{"formula": "CuCoMnNi", "sg": "P4mm", "xc": "PBE", "V/N [A^3/atom]": 11}
{"formula": "rock-salt NaCl", "sg": "Fm-3m", "lab value": "volume = 21.99 Å³/atom (293 K, diffraction)", "xc": "PET-OMat-S (machine-learned potential)", "V/N [A^3/atom]": 23}
{"formula": "R8 Ge", "sg": "R-3", "lab value": "Ge (Fd-3m): volume = 22.63 Å³/atom (diffraction)", "xc": "PET-OMat-S (machine-learned potential)", "V/N [A^3/atom]": 22}
{"formula": "VFeO3", "sg": "R3c", "xc": "PBEsol", "remark": "doubtful", "V/N [A^3/atom]": 10}
{"formula": "zinc-blende SiGe", "sg": "F-43m", "xc": "PBE", "V/N [A^3/atom]": 22}
{"formula": "CrWO6", "sg": "P4cc", "xc": "SevenNet-l3i5 (machine-learned potential)", "V/N [A^3/atom]": 14}
{"formula": "Zn3S2Se", "sg": "Imm2", "xc": "PBEsol", "V/N [A^3/atom]": 20}
{"formula": "Th", "sg": "Fm-3m", "lab value": "volume = 32.86 Å³/atom (diffraction)", "xc": "PET-OMat-S (machine-learned potential)", "V/N [A^3/atom]": 32}